Computed values

| compound | space group | case | theory | atomic volume [Å³/atom] | experiment |
|---|---|---|---|---|---|
| hexagonal Nb2VN3 | P-6m2 | - | DFT-PBE | 10 | - |
| trigonal Pt2Pd3Ge2Si3 | P3m1 | - | DFT-PBEsol | 17 | - |
| orthorhombic Fe3CoNi2 | Pmmm | at 5 GPa | MEAM (force field) | 11 | - |
| PtNi3Ge2Si2 | P4mm | -3% biaxial strain in the (001) plane | SevenNet-l3i5 (machine-learned potential) | 13 | - |
| cubic PtAu | Pm-3m | - | DFT-PBE | 17 | - |
| Hf3C2 | P63/mmc | - | SevenNet-0 (machine-learned potential) | 16 | - |
| TaMoRhCo | Pmmm | at 7.5 GPa | PET-OMat-S (machine-learned potential) | 14 | - |
| monoclinic In2GaSb3N6 | Cm | - | DFT-PBEsol | 17 | - |
| rutile hafnium oxide | P4_2/mnm | - | revPBE | 13 | HfO2 (P21/c): volume 11.53 Å³/atom (diffraction) |
| tetragonal BaTiO3 | P4mm | - | DFT-PBEsol | 13 | volume 12.85 Å³/atom (diffraction) |
| trigonal V2HfCN2 | P3m1 | - | vdW-DF-cx | 10 | - |
| wurtzite aluminum arsenide | - | -3% biaxial strain in the (0001) plane | SevenNet-0 (machine-learned potential) | 23 | unstrained AlAs (F-43m): volume 22.67 Å³/atom (diffraction) |
| Mg4SnN4 | P-43m | - | PET-MAD-S 1.6 (machine-learned potential) | 13 | - |
| rhombohedral MgAl | R-3m | - | SCAN | 19 | - |
| trigonal tin nitride | P31c | - | MACE-MPA-0 (machine-learned potential) | 17 | - |
| monoclinic Ti2MoPtSi4 | Pm | +1% biaxial strain in the (001) plane | PET-OMAD-S (machine-learned potential) | 14 | - |
| LuScSi2O7 | C2 | at 4 GPa | vdW-DF-cx | 12 | - |
| cubic Sr2CaMoO6 | Fm-3m | - | DFT-PBE | 14 | Sr2CaMoO6 (P21/c): volume 13.79 Å³/atom (diffraction) |
| hexagonal PbZn2 | P6_3/mmc | - | PET-OMAD-S (machine-learned potential) | 20 | - |
| orthorhombic TiPdAlAs | Pmn2_1 | - | PET-MAD-S 1.6 (machine-learned potential) | 17 | - |
| La2NiHfO6 | P4/mmm | - | DFT-PBEsol | 13 | - |
| monoclinic Sc4Se3Te3 | C2 | - | optB86b-vdW | 26 | - |
| Fe3Co | Cmmm | -3% uniaxial strain along [010] | DFT-PBE | 11 | - |
| CdZnS2 | Ima2 | - | MACE-MPA-0 (machine-learned potential) | 23 | - |